Simulation summary

compound & space group & system & functional & result & experimental value \\
\hline
V-Ag-Pd compound V$_{2}$AgPd$_{5}$ & I4/mmm & keeping the V$_{2}$NiPd$_{5}$ lattice & DFT-PBEsol & density of states within about 0.2 eV of the Fermi level 1.050 states/eV per atom; spin polarisation near the Fermi level 93.91 %; largest spin moment on one atom 1.621 μB & - \\
Pb7Si & P-43m & - & DFT (LDA) & density of states within about 0.2 eV of the Fermi level 0.283 states/eV per atom & - \\
Zn-Pd-In compound ZnPd$_{2}$In & Fm$\bar{3}$m & - & r2SCAN+SOC & density of states within about 0.2 eV of the Fermi level 0.350 states/eV per atom & - \\
GaSiSb & P$\bar{3}$m1 & keeping the GaGeSb lattice & WC & density of states within about 0.2 eV of the Fermi level 0.063 states/eV per atom & - \\
Ru-Ga compound Ru$_{5}$Ga & Cmmm & keeping the Fe$_{5}$Ga lattice & N12 & density of states within about 0.2 eV of the Fermi level 0.931 states/eV per atom & - \\
PtPbS$_{3}$Te & P3m1 & - & DFT (LDA) & density of states within about 0.2 eV of the Fermi level 0.372 states/eV per atom & - \\
Ta-W-Mo compound TaW$_{2}$Mo & Imm2 & - & DFT-PBEsol & density of states within about 0.2 eV of the Fermi level 0.379 states/eV per atom; mean Fermi velocity 7.956 10⁵ m/s; shear modulus (Hill average) 128.2 GPa; Young's modulus (Hill average) 334.2 GPa; Poisson's ratio (Hill average) 0.303; longitudinal speed of sound in a polycrystal 5.213 km/s & - \\
Mo3S3Se2Te & P3m1 & - & optB88-vdW & density of states within about 0.2 eV of the Fermi level 0.424 states/eV per atom & - \\
magnesium zirconium phosphide (MgZr$_{3}$P) & Pm$\bar{3}$m & - & DFT-r2SCAN & density of states within about 0.2 eV of the Fermi level 0.629 states/eV per atom & - \\
indium bismuth telluride (In$_{2}$BiTe) & R$\bar{3}$m & - & OFR2 & density of states within about 0.2 eV of the Fermi level 0.374 states/eV per atom; mean Fermi velocity 9.415 10⁵ m/s & - \\
niobium tetrafluoride & I4/mmm & +2% axial strain along [100] at fixed cross-section & r2SCAN+rVV10+SOC & density of states within about 0.2 eV of the Fermi level 0.385 states/eV per atom; energy relative to the unstrained cell 4.450 meV/atom; uniaxial stress, positive in tension 5.603 GPa & - \\
Y-Sc-In compound Y$_{2}$ScIn$_{2}$ & Immm & - & PBEsol+SOC & density of states within about 0.2 eV of the Fermi level 1.118 states/eV per atom & - \\
Ti3Pt & Pm-3n & +3% shear strain between [001] and [110] & DFT-HSE06 & density of states within about 0.2 eV of the Fermi level 0.849 states/eV per atom; energy relative to the unstrained cell 1.923 meV/atom; shear stress 1.282 GPa & - \\
B1 tantalum carbide & - & uniaxial strain ∥ [110]: +1.5% & DFT (LDA) & density of states within about 0.2 eV of the Fermi level 0.311 states/eV per atom; mean Fermi velocity 9.469 10⁵ m/s; Drude plasma energy (mean over directions) 8.278 eV; resistivity times mean free path, ρλ (mean over directions) 6.935 10⁻¹⁶ Ω m²; energy relative to the unstrained cell 3.499 meV/atom; uniaxial stress, positive in tension 7.074 GPa & unstrained TaC (Fm-3m): plasma energy = 7.9 eV (fit to optical phase data) \\
Ag-Al compound Ag$_{3}$Al$_{5}$ & Amm2 & - & DFT-r2SCAN & density of states within about 0.2 eV of the Fermi level 0.307 states/eV per atom & - \\
Zr-Cd-Ag compound Zr$_{4}$CdAg & P4/mmm & - & rMS-RPBEl & density of states within about 0.2 eV of the Fermi level 0.889 states/eV per atom & - \\